Formula & Symmetry & System & Theory & Remark & Result & experiment \\
\hline
PbS3Se2Zn4 & C2/m, #12 & - & HSE06 & - & calculated direct gap Eg,dir 1.225 eV; orientationally averaged effective hole mass (harmonic average) 0.319 m_0 & - \\
3R-MoSe2 & R3m & +2.4% biaxial strain in the (0001) plane & rev-vdW-DF2 & - & calculated direct gap Eg,dir 1.268 eV & unstrained MoSe2 (2H, P63/mmc): smallest direct gap 1.69 eV (single crystal, 77 K, A exciton series limit, E perpendicular to c, exciton absorption series) \\
fergusonite lanthanum niobate & - & +2% (010) biaxial strain & HSE06 & - & calculated direct gap Eg,dir 5.352 eV & unstrained LaNbO4 (monoclinic fergusonite, C2/c): band gap 4.35 eV (powder, UV-vis diffuse reflectance) \\
osmium tetroxide (OsO4) & I-42m, #121 & - & HSE06+D3 & - & calculated direct gap Eg,dir 4.767 eV & - \\
Ag2AuF6Li3 & C2/m, #12 & - & HSE06 & - & calculated direct gap Eg,dir 3.354 eV & - \\
magnesium silicide (Mg2Si) & Fm-3m, #225 & +2% (001) biaxial strain & mBJ & - & calculated direct gap Eg,dir 2.089 eV & unstrained Mg2Si (antifluorite, Fm-3m): smallest direct gap 2.27 eV (E0 transition at k = 0, tentative assignment, electroreflectance) \\
Pb3S4SeSn2 & R3m, #160 & - & LAK & - & calculated direct gap Eg,dir 0.532 eV & - \\
YInSe3 & P21/m & - & DD-RSH-CAM & - & calculated direct gap Eg,dir 2.655 eV & - \\
Al2NP & Pmc2_1, #26 & -2% (010) biaxial strain & HSE06 & - & calculated direct gap Eg,dir 1.452 eV & - \\
chalcopyrite magnesium germanium arsenide & - & at 3 GPa & HSE06 & - & calculated direct gap Eg,dir 1.786 eV & - \\
gallium nitride (GaN) & - & strained +3% in shear between [0001] and [1-100] & DD-r2SCANH & - & calculated direct gap Eg,dir 3.468 eV & unstrained GaN (P63mc): band gap 3.4 eV (bulk) \\
NaHS & P21/m & - & HSE06 & - & calculated direct gap Eg,dir 4.412 eV & - \\
BiO4Rb2Sb & C2, #5 & [100] axis strained uniaxially by -1.5% & r2SCAN & - & calculated direct gap Eg,dir 2.395 eV & - \\
aluminum niobate (AlNbO4) & F-43m, #216 & - & TASK & - & calculated direct gap Eg,dir 6.363 eV & - \\
F6RaSn & R-3, #148 & - & SOGGA11-X & - & calculated direct gap Eg,dir 10.02 eV & - \\
ordered Mg0.25Zn0.25Cd0.5Te & Cm, #8 & +1.5% (010) biaxial strain & DD-r2SCANH & - & calculated direct gap Eg,dir 2.151 eV & - \\
ordered In1.25Ga0.25Al0.5O3 & P1, #1 & +3% (100) biaxial strain & DD-r2SCANH & - & calculated direct gap Eg,dir 4.482 eV & - \\
ordered MgS0.4Se0.6 & Imm2, #44 & - & PBEsol & - & calculated direct gap Eg,dir 2.615 eV & - \\
Pb4Se3SnTe2 & R3m, #160 & - & HSE06 & - & calculated direct gap Eg,dir 0.697 eV & - \\
Au3Bi2CsRb2 & R-3m, #166 & - & HISS+SOC & - & calculated direct gap Eg,dir 1.703 eV & - \\
silicon carbide (SiC) & C2/m, #12 & - & HSE06 & - & calculated direct gap Eg,dir 1.685 eV & SiC (3C, F-43m): smallest direct gap 6.0 eV (298 K) \\
ordered Mg0.5Cd0.5S0.5Se0.5 & R3m, #160 & - & DD-RSH-CAM & - & calculated direct gap Eg,dir 2.822 eV & - \\
AlAs4GaIn4P2 & Cm, #8 & +1.5% biaxial strain in (001), no Poisson relaxation & PBE0 & doubtful: the k-mesh, or the interpolation on it, may be too coarse & calculated direct gap Eg,dir 1.294 eV & - \\
AgSrTe3Y & Cmcm, #63 & - & HSE06 & - & calculated direct gap Eg,dir 1.706 eV & - \\
Cs6Te2SeS & P3 & on the lattice of Fr6Te2SeS & HSE06 & - & calculated direct gap Eg,dir 2.767 eV & - \\
AsCl6KMg & P312, #149 & - & LMBJ & - & calculated direct gap Eg,dir 4.260 eV & - \\
ordered RaZn2As0.5P1.5 & Amm2, #38 & - & r2SCAN & - & calculated direct gap Eg,dir 0.682 eV & - \\
Se6Sn2Ti & C2/m, #12 & - & HSE06 & doubtful & calculated direct gap Eg,dir 0.889 eV & - \\
CsInF2Cl2 & P4/mmm & - & PBEsol+D3(BJ) & - & calculated direct gap Eg,dir 3.542 eV & - \\
Hf2CN4 & P-3m1 & - & DD-RSH-CAM & - & calculated direct gap Eg,dir 4.240 eV & - \\
SiSn & P-6m2 & at 3 GPa & PBEsol & - & calculated direct gap Eg,dir 0.207 eV & - \\
barium aluminum niobate (Ba2AlNbO6) & P4/mmm, #123 & - & optB86b-vdW & - & calculated direct gap Eg,dir 0.938 eV & - \\